Computed values

tetragonal Sr₂AlTaO₆ (strontium aluminum tantalate) (space group P4/mmm, no. 123) (ε_[100] = +1%, uniaxial) was studied in DFT-PBEsol, where its energy relative to the unstrained cell equals 1.126 meV/atom and its uniaxial stress, positive in tension equals 3.225 GPa.
alpha-lithium antimonide was studied in GW (G₀W₀@PBE), where its computed smallest direct gap equals 2.523 eV. Experimentally, Li3Sb (Fm-3m) has a smallest direct gap of 3.1 eV (film, optical).
cubic TiSiO₄ (titanium orthosilicate) (space group F4̄3m, no. 216) was studied in DFT-PBEsol, where its volume equals 21 Å³ per atom.
orthorhombic palladium nickel silicide (PdNiSi₂) (space group Pmn2₁, no. 31) (ε_[001] = +1%, uniaxial) was studied in MACE-MPA-0 (machine-learned potential), where its energy relative to the unstrained cell equals 0.600 meV/atom and its uniaxial stress, positive in tension equals 1.435 GPa.
Within DFT-PBEsol, BaI2 (space group Pnma) is found to have a mean electron effective mass of 0.56 electron masses.
Within MACE-MPA-0 (machine-learned potential), monoclinic NiPtGeSi (space group P2₁/m, no. 11) (ε_[100] = +2%, uniaxial) is found to have a volume of 15 Å³ per atom.
Within DFT-PBE, rhombohedral ordered NiGe₀.₂₅Si₀.₇₅ (space group R3, no. 146) is found to have a volume of 12 Å³ per atom.
trigonal ScBN₂ (space group P3m1, no. 156) (lattice parameters set to AlBN₂ values) was studied in DFT-r2SCAN (remark: doubtful), where its mean electron effective mass equals 0.61 electron masses.